Computed values

Zr3O (R32), -1% uniaxial strain along [11-20] by SevenNet-0 (machine-learned potential) → elastic strain energy 0.354 meV/atom, uniaxial stress (+ tensile, − compressive) -0.618 GPa
AuO2 (Cmcm) by rVV10 → average DOS within approximately ±0.2 eV of the Fermi level 0.785 states/eV per atom, modulus of rigidity (Hill average) 26.50 GPa, modulus of elasticity (Hill average) 67.41 GPa, Voigt-Reuss-Hill Poisson ratio ν$_{VRH}$ 0.272
Pd$_3$Ni$_3$GeSi$_2$ (P-6), (0001) in-plane biaxial strain of -2% by DFT-PBEsol → average DOS within approximately ±0.2 eV of the Fermi level 0.266 states/eV per atom, mean biaxial stress (tension positive) -3.253 GPa
ReZn (Pm-3m) by DFT-PBEsol → average DOS within approximately ±0.2 eV of the Fermi level 0.799 states/eV per atom, average electron speed at the Fermi level 5.869 10⁵ m/s
MgNb$_3$ (Pm-3n) by PET-OMAD-S (machine-learned potential) → modulus of rigidity (Hill average) 21.79 GPa, modulus of elasticity (Hill average) 61.86 GPa, elastic constant C$_{11}$ 193.8 GPa, elastic constant C$_{12}$ 95.77 GPa, elastic constant C$_{44}$ 11.76 GPa
TiSn4S8Se2 (P3m1) by PET-MAD-S 1.6+D3(BJ) (machine-learned potential) → lowest zone-center optical phonon frequency (negative if imaginary) 15.44 cm-1
ordered ZrBr$_{1.5}$Cl$_{2.5}$ (P1) by DFT (LDA) → mean atomic volume 27.0 Å3/atom
ZnCo2S4 (Fd-3m) by MACE-MPA-0 (machine-learned potential) → mean atomic volume 16.0 Å3/atom
Fe$_4$Hf$_4$Ge$_7$ (I4/mmm) by DFT-PBE → net magnetic moment μ 0.14 Bohr magnetons per atom
PtNiAl$_3$ (P3m1), (0001) in-plane biaxial strain of +1% by DFT-PBE → cell length a 4.192 Å, cell parameter along the c axis 5.051 Å, density 7.230 g/cm³, mean nearest-neighbor separation 2.488 Å, minimum first-shell distance around Pt 2.505 Å, maximum first-shell bond length around platinum 2.875 Å
ordered BaZr$_{0.5}$Ti$_{0.5}$O$_3$ (P4/mmm) by DFT (LDA) → computed E$_g$ 1.77 eV [lab value: BaZr0.5Ti0.5O3 (alloy, Pm-3m): band gap 3.3 eV (diffuse reflectance)]
CdMgZn2Te4 (Pmm2) by DFT-PBE → mean atomic volume 32.4 Å3/atom